Simulation summary

| Compound | Symmetry | Case | measured | Method | Remark | Result |
|---|---|---|---|---|---|---|
| VNbO4 | Cmmm | - | - | HSE06 | - | highest spin moment of any atom 1.469 μB |
| stannite-type CZTSe | - | (001) biaxial strain, ε = -1.6% | unstrained Cu2ZnSnSe4 (stannite, I-42m): a = 5.681, c = 11.34 Å (300 K), density 5.67 g/cm³ (298 K) | PBEsol | - | unit cell dimension a 5.574 Å; c-axis lattice parameter 11.56 Å; ρ 5.797 g/cc; avg. NN distance rNN 2.413 Å; minimum distance from Zn to its nearest neighbors 2.447 Å; maximum distance from Zn to its first-shell neighbors 2.447 Å |
| K3GaO3 | C2/m | - | - | HSE06@PBE | - | calculated electronic band gap 4.44 eV |
| InF3 | Pm-3m | - | InF3 (R-3c): formation enthalpy -1189 kJ/mol | LDA+SOC | doubtful: it includes the strain energy of another functional's geometry | formation enthalpy -2.65 eV per atom |
| Fe₂Co₃Pd₃ | P4mm | - | - | PET-OMat-S (machine-learned potential) | - | compression modulus 133 GPa |
| Na₄FeO₃ | Cc | +2% uniaxial strain parallel to [001] | Na4FeO3 (Cc): a = 10.967, b = 5.82, c = 8.224 Å (diffraction, on the paper's own axes); unstrained Na4FeO3 (Cc): density 2.75 g/cm³ (single crystal) | r2SCAN | - | unit cell dimension a 10.85 Å; unit-cell parameter b 5.724 Å; c-axis lattice parameter 8.355 Å; ρ 2.753 g/cc; avg. NN distance rNN 2.078 Å; minimum distance from Fe to its nearest neighbors 1.859 Å |
| Nb2ZrC3 | P-3m1 | - | - | PBE | - | V/N 11.8 A^3/atom |
| GeSi₃ | R3m | (0001) biaxial strain, ε = +2% | - | LDA | - | V/N 20.7 A^3/atom |